First-principles data

PdCoFe in P3m1, +1% [0001] uniaxial strain; AM05; net spin moment: 1.56 Bohr magnetons per atom
CeO2 in I41/amd; DFT (LDA); V/N: 17.3 A^3/atom; vs measured: CeO2 (Fm-3m): volume = 13.20 Å³/atom (diffraction)
LaMn2Ge2 in I4/mmm; DFT (LDA); calculated electronic band gap: 0.00 eV
Cu<sub>2</sub>NiCo<sub>3</sub> in Cm; MACE-MPA-0 (machine-learned potential); formation energy: 0.06 eV/atom
Ga<sub>5</sub>P<sub>3</sub>As<sub>2</sub> in R3m, -1.5% isotropic strain within the (0001) plane; vdW-DF2; strain-induced change in total energy: 4.786 meV atom⁻¹; average of the two in-plane principal stresses (tension taken as positive): -2.125 GPa
PtMoTe<sub>4</sub> in P-6m2; DFT-r2SCAN; calculated electronic band gap: 0.00 eV
molybdenum; DFT-PBE; a-axis length: 3.162 angstrom; density ρ: 10.07 g/cc; ⟨d<sub>NN</sub>⟩: 2.739 angstrom; vs measured: a = 3.147 Å (bcc, 293 K), density = 10.2 g/cm³ (bc cubic, 293 K)
MgGeN2 in R3m; DFT-r2SCAN; frequency of the lowest Γ-point optical mode (negative values denote imaginary frequencies): 164.6 cm-1
SnGeSb<sub>4</sub>Se<sub>8</sub> in Cm; DFT-r2SCAN; V/N: 29.4 A^3/atom
CuCsF<sub>2</sub> in R-3m; revPBE; formation energy: -1.75 eV/atom
CsSrCl3 in Cmcm, +1.5% biaxial strain in the (100) plane; PBEsol+D3(BJ) (remark: doubtful: it relaxed to a cell whose proportions differ from the given one's by over 8%); electron effective mass: 0.67 mₑ
SnGeO<sub>4</sub> in I-4m2, +1.2% [001] uniaxial strain; HSE06@PBE; calculated electronic band gap: 2.58 eV
wurtzite cadmium(II) telluride in P6<sub>3</sub>mc; DFT-r2SCAN; density ρ: 5.647 g/cc; ⟨d<sub>NN</sub>⟩: 2.839 angstrom; a-axis length: 4.632 angstrom; unit-cell edge length c: 7.597 angstrom; average nearest-neighbor distance at the 4-coordinate Te site: 2.841 angstrom; vs measured: density = 5.9 g/cm³ (wurtzite, 300 K), a = 4.57, c = 7.47 Å
B20 cobalt monosilicide; PET-MAD-S 1.6 (machine-learned potential) (remark: without LO-TO splitting); maximum zone-center phonon frequency (no LO-TO splitting): 440 cm-1; vs measured: highest zone-centre phonon = 420 cm⁻¹ (single crystal, infrared reflectivity)
SnCdPbTe<sub>4</sub> in R3m; DFT-PBEsol; formation energy: -0.21 eV/atom
dibismuth triselenide, two-dimensional structure; rSCAN; calculated minimum direct band gap: 1.498 eV
wurtzite LiBr in P63mc, -1.5% uniaxial strain along [1-100]; DFT-PBEsol (remark: without LO-TO splitting); maximum zone-center phonon frequency (no LO-TO splitting): 337 cm-1; vs measured: LiBr (Fm-3m): highest zone-centre phonon = 171 cm⁻¹ (film, 295 K, far-infrared transmission minimum)
Zr2GeSi3 in C2/m; PET-OMat-S (machine-learned potential); formation energy: -0.64 eV/atom
Na₅CoO₄ in Pmn2₁, no. 31; PBE+U; formation energy: -1.54 eV/atom
hafnium(III) nitride in Fm-3m, with the lattice vectors of TiN; DFT-PBE; C<sub>44</sub>: 154.7 GPa; Voigt-Reuss-Hill Poisson ratio ν<sub>VRH</sub>: 0.299; v<sub>L</sub> (polycrystal): 7.354 km/s; transverse acoustic velocity v<sub>T</sub> in polycrystalline form: 3.940 km/s; Θ<sub>D</sub> (elastic): 616.2 K; vs measured: unstrained HfN (NaCl type, Fm-3m): Debye temperature = 291 K (298 K, diffraction, X-ray Debye-Waller factors); unstrained HfN (cubic, Fm-3m): Poisson's ratio = 0.25
TaSbO<sub>5</sub> in I4mm; DFT-PBE; V/N: 18.8 A^3/atom
Ru4Ir in Cm, -1.5% uniaxial strain along [010]; DFT-PBEsol; electronic DOS in a window of about ±0.2 eV centered on the Fermi energy: 0.774 states/eV per atom; strain-induced change in total energy: 5.656 meV atom⁻¹; uniaxial stress σ (positive in tension): -8.878 GPa
hafnium trisulphide in P2<sub>1</sub>/m, -1% [001] uniaxial strain; PBE+D3(BJ); longest Hf bond length in the first coordination shell: 2.679 angstrom; ⟨ε<sub>⊥</sub>⟩: 0.130 %
gamma-CuBr in F-43m; GW (G₀W₀@PBE); calculated electronic band gap: 1.28 eV; vs measured: band gap = 2.94 eV (cubic, 300 K, direct)
21R-carborundum, +0.8% isotropic strain within the (0001) plane; PET-MAD-S 1.6 (machine-learned potential); V/N: 10.5 A^3/atom; vs measured: unstrained SiC (P3m1): volume = 10.33 Å³/atom (diffraction)
SnCsClI<sub>2</sub> in Pmmm; GW (G₀W₀@PBE); calculated electronic band gap: 2.65 eV
FeNi<sub>3</sub> in Pmmn; MACE-MPA-0 (machine-learned potential); V/N: 11.1 A^3/atom; vs measured: FeNi3 (Pm-3m): volume = 11.14 Å³/atom (diffraction)
In<sub>2</sub>TeSe in R3m; PET-MAD-S 1.6+D3(BJ) (machine-learned potential); C<sub>44</sub>: 9.34 GPa
cubic perovskite caesium calcium fluoride; DFT (LDA); V/N: 17.1 A^3/atom
HfSi<sub>5</sub>N<sub>8</sub> in I-4; PET-MAD-S 1.6 (machine-learned potential); C<sub>44</sub>: 138.5 GPa
YTaO4 in P-4m2; PBE0@PBE; calculated electronic band gap: 5.07 eV; vs measured: YTaO4 (phase not stated): optical gap = 5.0 eV (luminescence excitation spectrum)
TiWS<sub>2</sub>Te<sub>2</sub> in P-6m2, at 6 gigapascals; PBE+D3(BJ); a-axis length: 3.186 angstrom; unit-cell edge length c: 12.85 angstrom; density ρ: 8.102 g/cc; ⟨d<sub>NN</sub>⟩: 2.577 angstrom; average nearest-neighbor distance at the 6-coordinate Ti site: 2.747 angstrom